First-principles data

YTiO₃ (space group R3c) | DFT (LDA) | density 5.404 g/cm³ | mean distance to the nearest neighbour 2.020 Å | lattice constant a 5.389 Å | lattice constant c 13.55 Å | mean distance from the Y site to its 6 nearest neighbours 2.280 Å
Ni₈CO (space group P4/mmm), under uniaxial strain of +2% in the [001] direction | DFT-PBEsol | volume 10 Å³ per atom
ordered VS₀.₅Se₁.₅ (space group P3m1), in the W₂SSe₃ lattice | HSE03 | net moment 0.3 μB per atom
CoNi₂Ge₆ (space group Immm) | DFT-PBEsol | energy of formation -0.2 eV per atom
ordered Ga₀.₅Al₁.₅O₃ (space group R3) | MS2 | hole mass (harmonic mean over directions) 1.798 m_e
KRbFBr (space group Pmmm), 3 GPa | DFT-PBE | calculated band gap 4.9 eV
Mg₂Si (space group Fm3̄m), in the Mg₂Ge lattice | PW91 | lowest optical phonon at the zone centre (negative if imaginary) 246.1 cm⁻¹
Sb₂O₅ (space group P2₁/c) | DFT-r2SCAN (remark: doubtful) | hole mass (harmonic mean over directions) 1.234 m_e
IrCoGe (space group P6₃/mmc) | DFT-PBEsol | calculated band gap 0.0 eV
BiSbGa2Te6, sheet, +3% biaxial strain in its plane | WC (remark: doubtful) | electron affinity 4.8 eV
Ba₃RhNbO₇ (space group I4mm) | MACE-MPA-0 (machine-learned potential) | lowest optical phonon at the zone centre (negative if imaginary) -67.20 cm⁻¹
BaHF (space group F4̄3m) | DFT (LDA) (remark: doubtful) | hole mass (harmonic mean over directions) 4.738 m_e
ScInAl₂N₄ (space group I4̄), -1% equibiaxial strain in (001) | DFT-PBEsol | lowest optical phonon at the zone centre (negative if imaginary) 181.7 cm⁻¹ | mean electronic relative permittivity 5.992 | long-wavelength refractive index (mean over directions) 2.448 | birefringence (extraordinary less ordinary index) -0.053
LiZnPS₄ (space group I4̄) | DFT-PBE | lowest optical phonon at the zone centre (negative if imaginary) 81.59 cm⁻¹ | mean electronic relative permittivity 4.804 | long-wavelength refractive index (mean over directions) 2.192 | birefringence (extraordinary less ordinary index) 0.035
ZnF2 (space group Fm-3m) | DFT-PBE | energy of formation -2.2 eV per atom [measured: ZnF2 (P42/mnm): formation enthalpy = -764 kJ/mol (298 K, thermochemical tables)]
TiSiO₄ (space group Cmmm), under uniaxial strain of +1.5% in the [001] direction | DFT-PBEsol | lowest optical phonon at the zone centre (negative if imaginary) 93.05 cm⁻¹